1. BaHOI in P6_3mc, #186: SG4 hole mass (harmonic mean over directions) 1.079 m_e, shear modulus (Hill average) 7.92 GPa, Young's modulus (Hill average) 21.63 GPa, elastic constant C11 45.54 GPa, elastic constant C12 22.43 GPa
2. BaRuCdH6 in Cm, #8: GGA-PBEsol transverse speed of sound in a polycrystal 2.126 km/s, elastic Debye temperature 311.3 K
3. InSn in P4/mmm, -2% uniaxial strain along [100]: GGA-PBEsol density of states within about 0.2 eV of the Fermi level 0.488 states/eV per atom, mean Fermi velocity 11.61 10⁵ m/s
4. LaY2In3 in P4/mmm: PET-OMat-S (machine-learned potential) (remark: without LO-TO splitting) highest zone-center phonon frequency 141 cm-1
5. Mg6GeO8 in Fm-3m, #225, 3 GPa: GGA-PBEsol lowest optical phonon at the zone centre (negative if imaginary) 213.7 cm⁻¹, mean lattice thermal conductivity at 300 K 16.90 W/(m K), mean lattice thermal conductivity at 300 K with a single isotope of each element 17.46 W/(m K)
6. CuYTe2 in R3m, #160: rVV10 (remark: doubtful: the gap is so narrow that the bands may be inverted) hole mass (harmonic mean over directions) 0.322 m_e
7. In3BPSb3 in R3m, #160: r2SCAN meta-GGA density of states within about 0.2 eV of the Fermi level 0.068 states/eV per atom
8. Ta2WRu in Fm-3m: rSCAN density of states within about 0.2 eV of the Fermi level 0.311 states/eV per atom, mean Fermi velocity 4.539 10⁵ m/s
9. TaV2N3 in P4/mmm: r2SCAN meta-GGA density of states within about 0.2 eV of the Fermi level 0.715 states/eV per atom, shear modulus (Hill average) 96.26 GPa, Young's modulus (Hill average) 259.7 GPa, elastic constant C11 512.3 GPa, elastic constant C12 154.6 GPa, elastic constant C13 186.2 GPa
10. MgAl2Te4 in I-4, #82: PET-OMat-S (machine-learned potential) volume 33.5 Å³/atom
11. LuCoIrGe2 in I-4m2, #119, -0.75% (001) biaxial strain: HSE06 hybrid DFT calculated band gap 0.00 eV
12. SnSi3 in Pmm2: r2SCAN meta-GGA volume 23.4 Å³/atom
13. MnHfF6 in R-3, #148: HISS largest spin moment on one atom 4.504 μB
14. Ba2SnO4 in Fddd: SevenNet-l3i5 (machine-learned potential) (remark: without LO-TO splitting) highest zone-center phonon frequency 622 cm-1
15. TiSi3C4 in P3m1, +0.8% uniaxial strain along [1-100]: GAM calculated band gap 1.14 eV
16. TaRh3 in P63/mmc, on the lattice of WRh3: optB86b-vdW calculated band gap 0.00 eV
17. 27R-SiC in R3m, -3% uniaxial strain along [1-100]: HSE06 hybrid DFT calculated band gap 2.49 eV; vs lab value: unstrained SiC (6H, P63mc): band gap 2.86 eV (298 K, indirect)
18. Ba2CaB2O6 in C2/m, #12: r2SCAN meta-GGA mean distance from Ba to its 13 nearest neighbours 2.964 Å
19. Al3BN2As2 in Cm, #8: rSCAN (remark: doubtful: it includes the strain energy of another functional's geometry) formation energy -0.68 eV/atom
20. AlN in Fm-3m, -0.5% biaxial strain in the (001) plane: LC-ωPBE calculated band gap 11.59 eV; vs lab value: unstrained AlN (P63mc): band gap 6.23 eV (300 K)
21. NiAuAg2 in R3m, #160: GGA-PBEsol density of states within about 0.2 eV of the Fermi level 0.624 states/eV per atom, mean Fermi velocity 5.014 10⁵ m/s, spin polarisation near the Fermi level -32.12 %, largest spin moment on one atom 0.302 μB
22. Ta2VC in P63/mmc: WC density of states within about 0.2 eV of the Fermi level 1.077 states/eV per atom
23. BaSrZnSeO6 in F-43m, #216: HSE06 hybrid DFT formation energy -1.79 eV/atom
24. diantimony pentaselenide in Fdd2, #43: evGW0@r2SCAN calculated smallest direct gap 2.449 eV
25. Ca2BiSb2 in Immm, #71, +2.4% (100) biaxial strain: GGA-PBEsol (remark: without LO-TO splitting) highest zone-center phonon frequency 178 cm-1
26. Zr3NbO8 in P-43m, #215: MACE-MPA-0 (machine-learned potential) lowest optical phonon at the zone centre (negative if imaginary) 129.3 cm⁻¹
27. Zn5Si in P-62m: GGA-PBEsol formation energy 0.14 eV/atom
28. niobium diantimonide in Immm, #71: HSEsol+SOC density of states within about 0.2 eV of the Fermi level 0.730 states/eV per atom
29. SnGeSb2Se5 in R3m, #160: DFT-LDA volume 25.4 Å³/atom
30. HfZrMo4 in F-43m, #216: GGA-PBEsol volume 17.7 Å³/atom
31. PdCu2Sn4 in R-3m: BEEF-vdW density of states within about 0.2 eV of the Fermi level 0.403 states/eV per atom
32. CoGa in P213: HSE06 hybrid DFT (remark: doubtful) volume 13.5 Å³/atom; vs lab value: CoGa (Pm-3m): volume 11.92 Å³/atom (diffraction)